Calculated properties

According to r²SCAN, AlLa4 (space group #12) has an Al-site field-gradient asymmetry parameter of 0.12.
At the r²SCAN level, GaInIrO6 (space group #163) shows a principal EFG component Vzz at the Ir site of 4.60 ×10²¹ V/m², an Ir-site field-gradient asymmetry parameter of 0.12, an abs(CQ) for Ir of 90.9 MHz and a highest pure quadrupole resonance frequency of iridium of 45.5 MHz.
At the HSE06+SOC level, the InxAl1−xN (x = 0.3125)/GaN interface on a (10−10) GaN substrate (remark: this method failed a lab check: barrier for holes) shows a valence band offset (first layer relative to the second layer) of -0.190 eV.
According to r2SCAN+rVV10, the 197Au Mössbauer resonance in Au2Br8KPu (space group #2) has a quadrupole splitting (QS) at the Au site of -2.60 mm/s, a principal EFG component Vzz at the Au site of -24.2 ×10²¹ V/m² and an Au-site field-gradient asymmetry parameter of 0.27.
According to r2SCAN+SOC, Bi2CsEu2Rb (space group #99) has a magnetic anisotropy constant K of 0.0078 MJ/m³ and a magnetocrystalline anisotropy (MCA) of 0.0067 meV per magnetic atom.
At the r2SCAN with HSE06 band edges level, a Co dopant on a Li site in monoclinic lithium nitridoborate (site 4e at 0.24 0.21 0.31) shows a (2+/+) level relative to the valence band maximum of 0.35 eV.
According to r2SCAN+SOC, Cr2Ru2N (space group R-3m) has a magnetic anisotropy constant K of 0.21 MJ/m³ and a magnetocrystalline anisotropy (MCA) of 0.038 meV per magnetic atom.
At the r²SCAN level, the 193Ir Mössbauer resonance in AlIrO6Sc (space group #163) shows a quadrupole splitting (QS) at the Ir site of 0.91 mm/s, a principal EFG component Vzz at the Ir site of 5.87 ×10²¹ V/m² and an Ir-site field-gradient asymmetry parameter of 0.05.
At the r²SCAN level, NbO12P3Zr (space group #161) (at 300 K) shows a % of heat-carrying phonon scattering from 4ph processes of 17 and a percentage contribution of tunneling to thermal conductivity of 41.
In experiments on CuMoO4 (P-1), the Néel temperature is 1.75 K (roughly, by heat capacity, on a polycrystal). According to r²SCAN, gamma-copper(II) molybdate has an antiferromagnetic ordering temperature of 14 K, a TMF of 169 K and a paramagnetic Curie temperature θp of -109 K.
According to r²SCAN, CaLaPtRh (space group #38) has a principal EFG component Vzz at the La site of -2.79 ×10²¹ V/m² and a La-site field-gradient asymmetry parameter of 0.76.
According to r2SCAN+SOC, Co2Ir (space group C2/m) has a magnetic anisotropy constant K of 0.053 MJ/m³ and a magnetocrystalline anisotropy (MCA) of 0.0061 meV per magnetic atom.
At the r²SCAN level, AlNb6Sn (space group #200) shows a C11 of 297 GPa, a C12 of 102 GPa and a C44 of 47.0 GPa.
At the HSE06+SOC level, Ti2Pt2GaSb (space group I-42d) shows an intrinsic carrier concentration at 600 K of 9e+14 cm⁻³.
At the r2SCAN+rVV10 level, FeMo2O10 (space group #2) shows an intralayer electron effective mass of 23 mₑ, a conduction-band density-of-states effective mass of 9.7 mₑ, a NC (300 K) of 7.5e+20 cm⁻³, a ΔE to next CB (same spin) of 0.85 eV, a hole eff. mass of 12 mₑ and an effective mass of holes within the layers of 8.1 mₑ.
According to r²SCAN, the 197Au Mössbauer resonance in Au2Ca8Sn (space group #12) has a quadrupole splitting (QS) at the Au site of 0.89 mm/s, a principal EFG component Vzz at the Au site of 7.94 ×10²¹ V/m² and an Au-site field-gradient asymmetry parameter of 0.58.
At the r2SCAN with HSE06 band edges level, a Fe dopant on a Rh site in InO6RhSr3 (space group #167) shows a number of unpaired electrons per defect of charge -1 of 4.
At the r²SCAN level, Sc6RuSn2 (space group P-62m) shows a Curie transition temperature of 30 K, a TMF of 40 K, a paramagnetic Curie temperature θp of 36 K and a magnon bandwidth of 159 meV.
At the r2SCAN+SOC level, Br2I4Rb2Tc (space group #12) shows a magnetic anisotropy constant K of 0.74 MJ/m³ and a magnetocrystalline anisotropy (MCA) of 1.5 meV per magnetic atom.
According to r2SCAN with HSE06 band edges, a Mn dopant on an Al site in Al5As3S3 (space group #25) (site 2h at 0.5 0.18 0.5, in the growth that favours it most) has a formation energy with the Fermi level at midgap of 0.88 eV.
At the r²SCAN level, PdRu2Sc3 (space group #123) shows a spectral extent of optical hyperbolicity of 0.00 eV.
At the r2SCAN+SOC level, Co9Si2Y (space group #141) shows an Y orbital moment for magnetization along the c axis of -0.013 μ_B, a Si orbital moment for magnetization along the c axis of -0.001 μ_B, an orbital contribution to the Y magnetic moment with spins oriented along the a axis of -0.011 μ_B and an orbital contribution to the Si magnetic moment with spins oriented along the a axis of -0.003 μ_B.
At the r2SCAN+U level, sodium iron double molybdate (space group #15) (at 300 K) shows a phonon thermal conductivity along the a axis of 2.1 W m⁻¹ K⁻¹, a LTC along the b-axis of 1.4 W m⁻¹ K⁻¹ and a lattice part of the thermal conductivity along c of 1.0 W m⁻¹ K⁻¹.
At the r²SCAN level, the 197Au Mössbauer resonance in AuPd5Sc6 (space group #65) shows a quadrupole splitting (QS) at the Au site of -0.16 mm/s.
At the r2SCAN+rVV10 level, an Ag(001) coating on TiO2(110) (rutile structure) (remark: this method failed a lab check: a work of adhesion's change between two substrates) shows an ideal work of separation of 0.79 J/m2, a metal–substrate work of adhesion Wa (not exceeding 2σ_metal) of 0.79 J/m2 and a contact angle (CA) of 113 degrees.
According to r2SCAN with HSE06 band edges, a Ge dopant on a B site in okayamalite (B2Ca2O7Si) (in the growth that favours it most) has a formation energy with the Fermi level at midgap of 1.79 eV.
According to r²SCAN, FeIrPt2Rh4 (space group #10) has a Fe-site field-gradient asymmetry parameter of 0.32, a principal EFG component Vzz at the Ir site of 7.50 ×10²¹ V/m², an Ir-site field-gradient asymmetry parameter of 0.11, an abs(CQ) for Ir of 148 MHz and a highest pure quadrupole resonance frequency of iridium of 74.2 MHz.
At the r2SCAN with HSE06 band edges level, an Al dopant on a Ge site in hexagonal germanium oxide (in the growth that favours it most) shows a formation energy with the Fermi level at midgap of 1.69 eV.
According to r²SCAN, a neutral Mg vacancy in Ir2Mg6Pd (space group #164) (site 2d at 1/3 2/3 0.43, Mg-rich) (remark: ends as Pd on Mg's site, 4.5 Å from a vacancy of Pd) has a net magnetic moment change Δμ of 0.0 μ_B.
According to r²SCAN, Hg2Na (space group #191) has a principal EFG component Vzz at the Hg site of 14.8 ×10²¹ V/m² and a Hg-site field-gradient asymmetry parameter of 0.00.
According to r²SCAN, CaNiN (space group P4/mmm) has a rigidity modulus of 60.8 GPa, a Young's modulus of elasticity of 154 GPa, a Poisson's ratio ν of 0.26, a density of 4.21 g cm⁻³, an inverse volume compressibility of 98.4 GPa and an elastic anisotropy (universal index) of 2.8.
According to r2SCAN with HSE06 band edges, Sr on Mg's site in Sr2MgTeO6 (space group C2/m) (in the growth that favours it most) has a charge-state +1 formation energy (EF at the VB maximum) of 1.25 eV.